Simulation summary

## anti-Ruddlesden–Popper Ca₄As₂O
PW91 results
remark: doubtful: it includes the strain energy of another functional's geometry
formation energy from the elements: -1.8 eV per atom

## LaAgO2 (R-3m)
GGA-PBEsol results
remark: doubtful
electron effective mass m*: 0.68 m_e

## tin disulfide (SnS₂), 2D form, two layers, parallel, S over S
PBE+D3(BJ) results
interlayer binding energy of the bilayer: 0.188 J m-2

## Pb₂BiTaO₆ (Amm2, No. 38)
MACE-MPA-0 (machine-learned potential) results
atomic volume: 18 Å^3/atom

## ordered Sn₀.₂₅Ge₀.₇₅S₀.₅Te₀.₂₅Se₀.₂₅ (Pm, No. 6), 1 + 1 superlattice
rev-vdW-DF2 results
formation energy from the elements: -0.3 eV per atom

## ordered GaTe₀.₅Se₀.₅, 2D form, two layers, parallel, Se over Te
PBE+D3(BJ) results
interlayer binding energy of the bilayer: 0.192 J m-2

## MgZnO2 (P3m1), 3 + 3 superlattice
GGA-PBE results
electron effective mass m*: 0.27 m_e

## CeCuSn (P6₃/mmc, No. 194)
GGA-PBEsol results
net magnetization: 0.3 Bohr magnetons per atom
measured: saturation moment per atom = 0.3333 μB (in a saturating field, 5 K, VSM magnetisation at 80 kOe)

## HgGeO₃ (R-3c, No. 167)
GGA-PBEsol results
computed electronic band gap: 0.0 eV

## ordered ZnS₀.₅Te₀.₂₅Se₀.₂₅ (I-42m, No. 121)
GGA-PBEsol results
atomic volume: 22 Å^3/atom

## CoNiPtCu₃ (P3m1, No. 156), 2 + 2 superlattice
r²SCAN results
N(E) within ~0.4 eV of EF: 0.668 states/eV per atom
spin polarisation of the electronic states near the Fermi level: -49.35 %
maximum site-projected spin moment: 2.005 μB

## 1T-hafnium disulfide (P-3m1, No. 164)
PET-OMAD-S+D3(BJ) (machine-learned potential) results
elastic constant C44: 19.70 GPa
isotropic Poisson ratio (VRH): 0.227

## ZrCl, sheet, two layers, turned 180°, Cl over Zr
PBE+D2 results
vacuum work function: 3.9 eV

## ordered Ba₀.₅Sr₀.₅O₂ (P4/mmm, No. 123), 1 + 1 superlattice
GGA-PBEsol results
hole effective mass mh* harmonically averaged over directions: 2.598 m_e

## MgCdHg2Te4 (Pc), 2 + 2 superlattice
GGA-PBEsol results
atomic volume: 34 Å^3/atom

## InBAl₂Sb₂AsP (Pmm2, No. 25), 1 + 1 superlattice
GGA-PBEsol results
formation energy from the elements: 0.0 eV per atom